Computed values

Compound  Space group  System  Method  ΔE<sub>f</sub> [eV/atom]  experiment
rock-salt MnO  -  -  r²SCAN  -1.9  formation enthalpy = -385.2 kJ/mol (powder, tabulated thermochemical value)
monoclinic CaZnWO<sub>5</sub>  C2/m  -  r²SCAN  -2.4  -
hexagonal PbBe<sub>3</sub>Al<sub>2</sub>O<sub>7</sub>  P6<sub>3</sub>mc  -  r²SCAN  -2.8  -
monoclinic LiZn<sub>5</sub>Ti<sub>12</sub>O<sub>30</sub>  Cm  -  r²SCAN  -2.9  -
monoclinic UZr<sub>3</sub>C<sub>4</sub>  P2/c  -  r²SCAN  -0.8  -
TcCu48Ge7  Pmm2  -  r²SCAN  0.0  -
orthorhombic BOBr  Pnma  -  rev-vdW-DF2  -1.6  -
tetragonal TlInTe<sub>2</sub>  -  -  HSE  -0.5  -
triclinic InNbMo<sub>2</sub>O<sub>6</sub>  P-1  -  r²SCAN  -1.9  -
trigonal Al<sub>35</sub>N<sub>36</sub>H<sub>3</sub>  P3m1  -  r²SCAN  -1.6  -
LaPa3N4  P4/nmm  no spin  r²SCAN  -1.7  -
orthorhombic ZnSiN<sub>2</sub>  Pna2<sub>1</sub>  -  r²SCAN  -1.0  -
La2UO6  Fddd  -  HSE  -3.5  -
tetragonal PbO  -  -  HSE06+D3  -1.1  formation enthalpy = -219 kJ/mol, or -1.13 eV/atom (litharge, 298 K)
monoclinic Cs<sub>6</sub>Ag<sub>3</sub>Ta<sub>2</sub>SbTe<sub>12</sub>  Cc  -  r²SCAN+rVV10  -0.7  -
Li6CdGe3Te2Se4S4  P1  -  r²SCAN  -0.9  -
Lu8Nb8O31  P1  -  r²SCAN  -3.4  -
rhombohedral KNbO<sub>3</sub>  R3m  -  HSE  -1.9  KNbO3 (orthorhombic perovskite, Amm2): formation enthalpy = -1336 kJ/mol (powder, 298 K, oxide melt solution calorimetry with thermochemical cycle)
Ba4ZrTi3O12  I4mm  -  r²SCAN  -3.4  -
orthorhombic Sr<sub>2</sub>GeO<sub>4</sub>  Pnma  -  r²SCAN  -2.7  -
orthorhombic Ca<sub>5</sub>Sn<sub>2</sub>  Cccm  -  r²SCAN  -0.6  -
Mg2VN3  P-1  -  r²SCAN  -1.1  -
orthorhombic Lu<sub>2</sub>Cr<sub>3</sub>O<sub>12</sub>  Pbcn  -  r²SCAN  -2.5  -
tetragonal K<sub>3</sub>TlTiO<sub>2</sub>F<sub>4</sub>  I4mm  -  r²SCAN+rVV10  -2.9  -